DFT results

r2SCAN+rVV10 predicts that tantalum nickel sulfide (Ta₂NiS₅) (Cmcm, No. 63) has a formation energy of -1.06 eV per atom.
DFT-r2SCAN predicts that the B20-type rhodium monogermanide(110) surface has a surface energy of 1.21 J/m².
DFT-r2SCAN gives the RuRh(101) surface (Pmma, No. 51) a surface energy of 2.89 J/m².
r2SCAN+U predicts that a neutral vacancy on the O sublattice in ZnNiW₂O₈ (P2/c, No. 13) has a change of the net moment by a vacancy of 2 μB.
r2SCANh gives Ag₈SnAs₇Se₁₆ (P1̄, No. 2) a calculated band gap of 0.00 eV.
DFT-r2SCAN predicts that γ-nickel(II) orthosilicate has a largest atomic moment of 1.65 μB, a magnetisation of 0.00 T and a lead of parallel spins over the best other order of -4 meV per magnetic atom. When Ni2SiO4 (Pnma) is measured, the ordered moment is 2.03 μB (for Ni, 2 K, neutron powder diffraction).
DFT-r2SCAN gives Ca₂BiGaO₆ (P2₁/c, No. 14) a formation energy of -2.21 eV per atom.
r2SCAN+U gives nickel tantalate (NiTa₂O₆) (P4₂/mnm, No. 136) a calculated least direct gap of 3.46 eV.
r2SCAN+rVV10 predicts that FeRh₅Ga₄ (P4/mmm, No. 123) has a magnetic moment of 0.00 μB per atom.
DFT-HSE06 predicts that CsCuHfTe₃ (P2₁/m, No. 11) has a calculated least direct gap of 0.63 eV and a calculated band gap with spin-orbit coupling of 0.44 eV.
r2SCAN, with faces that a learned potential relaxed and DFT didn't predicts that Zr₅Ge₃ (P6₃/mcm, No. 193) has a formation energy of a 5 nm particle, from slabs that a learned potential relaxed and DFT didn't of -0.550 eV per atom.
DFT-r2SCAN predicts that cubic Laves phase PuNi2 (Fd-3m) has a volume of 14.9 Å³ per atom. When it is measured, the volume is 15.29 Å³/atom (diffraction).
r2SCAN+rVV10 gives the Na₃Ag₃W₂O₆F₆(0001) surface (R3̄, No. 148) (remark: may be polar) a surface energy of 0.90 J/m².
r2SCAN+U+rVV10 predicts that double perovskite Ca₂ScTaO₆ has a volume of 12.1 Å³ per atom.
r2SCANh predicts that rock-salt titanium mononitride (Fm3̄m, No. 225) has a magnetic moment of 0.00 μB per atom.
DFT-r2SCAN predicts that the (102) surface plane of SbO(AsO₄) (P2₁2₁2₁, No. 19) has a surface energy of 1.08 J/m².
HSE06+D3 gives TlAg₂GaTe₄ (I4̄, No. 82) a formation energy of -0.20 eV per atom.
DFT-r2SCAN predicts that the Ca₅Ge₂As₆(100) surface (Pbam, No. 55) (remark: may be polar) has a surface energy of 0.68 J/m².
DFT-r2SCAN predicts that LaPr₃Co₈Sb₈ (P4/mmm, No. 123) has a formation energy of -0.46 eV per atom.
DFT-r2SCAN predicts that barium zinc oxide (BaZnO₂) (P3₁21, No. 152) has an electrons' distance to the next band at their edge of 1.61 eV, a holes' least distance to the next band, among the states near their edge of 0.00 eV, a hole mass in the lightest direction of 3.95 mₑ, a hole mass in the heaviest direction of 4.51 mₑ, a distance from the holes' edge to the other spin's of 0.00 eV and a holes' distance to the next band at their edge of 0.08 eV.
HSE06 with spin-orbit coupling predicts that Ag₂ZnGeTe₄ (I4̄, No. 82) has a band gap by HSE06 with spin-orbit coupling of 0.67 eV and an inversion energy by HSE06 (negative if inverted) of 0.68 eV.
r2SCAN+rVV10 gives Cd₃Ta(H₂PO₃)₈·4H₂O (P1, No. 1) (remark: the magnetic order is undecided) a largest atomic moment of 1.25 μB, a magnetisation of 0.05 T and a lead of parallel spins over the best other order of 0.0 meV per magnetic atom.
r2SCAN+rVV10 gives beta-Mg3As2 (P-3m1) a formation energy of -0.76 eV per atom. When Mg3As2 (phase not stated) is measured, the formation enthalpy is -88.8 kcal/mol (298 K).
DFT-r2SCAN predicts that Zr₈N₅ (P4̄m2, No. 115) has a surface energy of the lowest termination of the easiest face of 1.62 J/m².
evGW0 from r2SCAN predicts that InAlN₂ (Pna2₁, No. 33) has a least direct gap by evGW0 of 3.21 eV. Experiment gives Al0.5In0.5N (alloy, wurtzite, P63mc) an optical gap of 2.56 eV (film, sputtered on sapphire, degenerate n-type 10^20-10^21 cm-3, Burstein-Moss shifted).
DFT-r2SCAN gives Lu2Au2Sn (P4/mbm) a bulk modulus of 99 GPa.
the study of a defect (r2SCAN, against HSE06's band edges) predicts that K on Bi's site in LuBi3O6 (R-3) has a defect's formation energy in mid-gap, under the growth that favours it of -0.40 eV.
DFT-r2SCAN predicts that the Ta₃GeN(130) surface (Cmcm, No. 63) has a work function of 3.97 eV.
DFT-HSE06 predicts that Mg₂GaPN₄ (Pmn2₁, No. 31) has a calculated band gap of 4.09 eV.
DFT-PBEsol predicts that Sc3Se2S (Immm) has a formation energy of -1.79 eV per atom.
DFT-HSE06 predicts that magnesium orthogermanate (Mg₂GeO₄) (Fd3̄m, No. 227) has a complexity factor of the electrons in HSE06 of 1, an electron mass in HSE06, in the lightest direction of 0.36 mₑ, an electron mass in HSE06, in the heaviest direction of 0.36 mₑ, a least vertical distance from the electrons' band to the next, near its edge, in HSE06 of 1.55 eV, an assured complexity factor of the electrons in HSE06 of 1 and an assured density-of-states mass of the electrons in HSE06 of 0.35 mₑ.
DFT-r2SCAN predicts that the MnCo₃(100) surface (Fm3̄m, No. 225) has a surface energy of 2.46 J/m².